Simulation summary

* triclinic C4H5F3O3 [P-1], under 3 GPa: r2SCAN+D3(BJ) V/N 8.3 Å³ per atom; vs experiment: C4H5F3O3 (P-1) at ambient pressure: volume = 9.98 Å³/atom (100 K, diffraction)
* orthorhombic silver gallium telluride (AgGaTe2) [Amm2]: PBEsol V/N 30.3 Å³ per atom; vs experiment: AgGaTe2 (I-42d): volume = 29.51 Å³/atom (diffraction)
* orthorhombic Ti2CrCoPt2Al2 [Pmmm], uniaxial strain ∥ [100]: -0.75%: PET-OMat-S (machine-learned potential) V/N 14.1 Å³ per atom
* orthorhombic Sr2Ge [Pnma]: MACE-MPA-0 (machine-learned potential) V/N 33.6 Å³ per atom; vs experiment: volume = 33.67 Å³/atom (diffraction)